- Cs<sub>2</sub>AgNbS<sub>4</sub> (Fddd): r2SCAN+rVV10 average volume per atom 32 Å³/atom [observed: volume 32.21 Å³/atom (diffraction)]
- zinc-blende beryllium oxide, non-spin-polarized: r2SCAN average volume per atom 7 Å³/atom [observed: BeO (P63mc): volume 6.90 Å³/atom (diffraction)]
- ZnV2O6 (Pbcn): r2SCAN shear modulus 61 GPa, Young's modulus E 163 GPa
- LaMgPd (P-62m): r2SCAN+rVV10 ΔH<sub>f</sub> -0.6 eV per atom
- Zr<sub>3</sub>AuGa (P4<sub>2</sub>nm): r2SCAN mass density 8.84 g/cm³, cohesive energy per atom 5.18 eV per atom, total density of states (TDOS) at E<sub>F</sub> 0.876 per eV per atom
- MgMn<sub>2</sub>Fe<sub>4</sub>Sn<sub>6</sub> (Cmmm): r2SCAN average volume per atom 18 Å³/atom
- CuTl2Pb2 (P4bm): r2SCAN calculated band-gap energy 0.0 eV
- RhZnSb (F-43m): r2SCAN ΔH<sub>f</sub> -0.4 eV per atom
- CrMoO4 (P-421m): r2SCAN+U average volume per atom 11 Å³/atom
- NaZr<sub>2</sub>TaC<sub>2</sub>O<sub>2</sub> (R-3m): r2SCAN mass density 7.55 g/cm³, energy above the convex hull of competing phases -3 meV atom⁻¹, cohesive energy per atom 7.06 eV per atom, total density of states (TDOS) at E<sub>F</sub> 0.13 per eV per atom
- RbSc<sub>4</sub>As<sub>3</sub>Te<sub>2</sub> (R-3m): r2SCAN ΔH<sub>f</sub> -1.5 eV per atom
- (112) NdOsSi<sub>3</sub> surface (I4mm): r2SCAN surface energy σ 1.5 J m-2
- ZnAl2SiN4 (I-42m): HSE06 average volume per atom 10 Å³/atom
- Ti<sub>2</sub>MoHg (P4/mmm): r2SCAN+rVV10 average volume per atom 17 Å³/atom
- GeSi<sub>2</sub> (Pbam): r2SCAN+rVV10 mass density 3.34 g/cm³, energy above the convex hull of competing phases 41 meV atom⁻¹, cohesive energy per atom 4.52 eV per atom
- orthorhombic perovskite KHgF<sub>3</sub>: HSE06 calculated band-gap energy 2.8 eV